Simulation summary

hexagonal Al2Se3 in #169 by r2SCAN -> cell volume per atom 25.3 Å³/atom; vs experiment: Al2Se3 (Cc): volume = 24.63 Å³/atom (diffraction)
La2Pd6Si in Fm-3m by r2SCAN -> weighted surface energy of the Wulff shape 1.18 J/m^2, ECS flatness 1, Wulff shape elongation 1, Wulff shape sphericity Ψ 0.93, E_f of a 5 nm nanoparticle -0.703 eV/atom
trigonal Ba13Au14Sb14(10-11) in #147 by r2SCAN -> electron work function 3.75 eV
monoclinic Hf3Ti3C2N3 in #8, single copper impurity atom by r2SCAN -> solution energy of Cu 2.55 eV, Cu solution enthalpy at saturation 2.66 eV, change in supercell volume due to one Cu atom 9.6 Å3, heat of solution at saturation minus that from the element 0.11 eV
trigonal Zr2PO2 in #164 by r2SCAN -> cell volume per atom 14.2 Å³/atom
antifluorite Li2S in #225 by TDDFT on the F centre (PBE0, in an embedded cluster) -> TDDFT ⟨E_abs⟩ of the F center 3.00 eV, TD-DFT energy of the lowest component of the F-centre absorption band 3.00 eV, energy splitting ΔE of the F center's optical absorption band in TDDFT 0.00 eV
orthorhombic TiTaFeCoAs2 in #25 by r2SCAN -> cell volume per atom 14.8 Å³/atom
tetragonal BaIr2Ge2(001) in #139, same facet, different termination by r2SCAN+rVV10 -> surface energy per unit area 1.14 J/m^2
trigonal CaZn2Sb2(0001) in #164 by r2SCAN -> IP 4.53 eV
NaNbO3 in R3c by HSE06 -> theoretical direct band gap 4.30 eV, theoretical energy gap including spin-orbit interaction 4.28 eV; vs experiment: NaNbO3 (Pbcm): smallest direct gap = 4.45 eV (295 K, spectroscopic ellipsometry), band gap = 3.4 eV (photoconductivity)
orthorhombic MgSc2Se4 in #51 by HSE06 -> theoretical VBM–CBM gap 1.47 eV; vs experiment: MgSc2Se4 (Fd-3m): band gap = 2.3 eV (powder, optical absorption)
tetragonal Y2ZrSi2 in #127 by r2SCAN -> incompressibility 91 GPa
monoclinic Ba3SrCu8Te8 in #6 by HSE06 with spin-orbit coupling -> theoretical VBM–CBM gap 1.19 eV
orthorhombic CsSrMnCrN4 in #57 by PBEsol, for its lowest face -> specific surface energy 0.11 J/m^2, WF 1.13 eV
cubic CdRh2S4 in #227 by r2SCAN -> theoretical VBM–CBM gap 1.07 eV
orthorhombic LuFe2SiC in #63, H interstitial by r2SCAN -> H–host binding energy for a single guest atom -0.52 eV, relaxation volume Ω_rel of an interstitial hydrogen atom 1.6 Å3, ΔM_tot of the cell on adding one H atom 0.29 Bohr magnetons
triclinic Mo3Se2S20 in #1 by r2SCAN+rVV10 -> cell volume per atom 25.0 Å³/atom
triclinic Mn4NiBi4 in #2 by r2SCAN -> incompressibility 45 GPa
orthorhombic Y5Si4 in #62 by r2SCAN -> formation energy per atom -0.84 eV/atom
triclinic Mg5PtV12O36 in #2 by HSE06 -> theoretical VBM–CBM gap 2.38 eV
monoclinic AcBO3 in #11 by r2SCAN -> weighted surface energy of the Wulff shape 0.68 J/m^2, Wulff area ratio A_{hkl}/A_total for the dominant form 57 %, ECS flatness 1.36, Wulff shape elongation 1.09, Wulff shape sphericity Ψ 0.81, E_f of a 5 nm nanoparticle -3.262 eV/atom
Ag2CdGeS4 in Pna21 by r2SCAN -> net magnetization 0.00 μB per atom
orthorhombic Ba2CrS4(001) in #62, slab: large by the study of adsorption in HSE06 (starting from r2SCAN's structures) -> adsorption energy E_ads of H at the HSE06 level -0.12 eV
hexagonal ThPt3Al2 in #191 by r2SCAN -> formation energy per atom -1.10 eV/atom